r2SCAN meta-GGA predicts that MnCoPdAl in F-43m, cubic has a magnetic moment of 1.26 μB/atom. the learned potential PET-MAD (on structures that it relaxed and DFT didn't) gives Na2CrO4 in Fd-3m (ion: Na, by: vacancy) a migration barrier for Na by vacancies, by a learned potential of 0.31 eV and a migration barrier for Na by vacancies in all three directions, by a learned potential of 0.31 eV. r2SCAN meta-GGA predicts that Li2Th2Co15 in R-3m, rhombohedral has a largest atomic moment of 1.82 μB, a magnetisation of 1.09 T, a size of the spin polarisation at Fermi level of 66 % and a lead of parallel spins over the best other order of 163.7 meV per magnetic atom. DFT (PBE) gives Sc4SnS3 in P-6m2, hexagonal a calculated band gap of 0.00 eV. r2SCAN meta-GGA gives NaTiVO5 in C2/c a volume of 12.4 Å³/atom. Measurements on ZrO2 (P21/c) find a volume of 11.73 Å³/atom (298 K, diffraction). r2SCAN meta-GGA predicts that cotunnite-type ZrO2 in Pnma, orthorhombic has a volume of 10.1 Å³/atom. r2SCAN meta-GGA predicts that MgIn in R-3m, rhombohedral has a formation energy of -0.12 eV/atom. r2SCAN+rVV10 with independent particles and HSE06's gap, where absorption reaches 1 per μm gives Na6MgSe3S in P6_3mc, hexagonal (gap: HSE06, wavelength: 589, thickness: 500) a photon energy at which absorption reaches 1 per μm of 3.26 eV.